DFT results

formula, space group, case, lab value, theory, result
AgS, No. 15, -, -, LDA, cell volume per atom 18.1 A^3/atom
Ti5V3Si8, Cmmm, +2% uniaxial strain along [001], -, GGA-PBEsol, density of electronic states g(E) within roughly 0.4 eV on either side of the Fermi level 0.709 states/eV per atom; strain energy E_s 2.268 meV/atom; uniaxial stress (tension positive) 2.620 GPa
rocksalt indium nitride, No. 225, -, InN (P63mc): volume 15.39 Å³/atom (diffraction), WC, cell volume per atom 12.6 A^3/atom
YScTa2O8, No. 3, ε_biax = +1.5% in the (001) plane, -, GW (G0W0 from PBE), calculated lowest direct bandgap 5.947 eV
TiCl2, P-3m1, at 1 GPa, -, PBE+D3(BJ), calculated energy band gap 0.00 eV
tin antimonide (SnSb), No. 123, -, SnSb (Fm-3m): volume 28.79 Å³/atom (diffraction), GGA-PBE, cell volume per atom 29.7 A^3/atom
ordered Al0.75Ga0.25N, No. 221, -, -, MACE-MPA-0 (machine-learned potential), formation energy per atom -0.92 eV atom⁻¹
In2Ga3P3As2, Cm, -1.5% biaxial strain in the (100) plane, -, GGA-PBE, calculated lowest direct bandgap 0.538 eV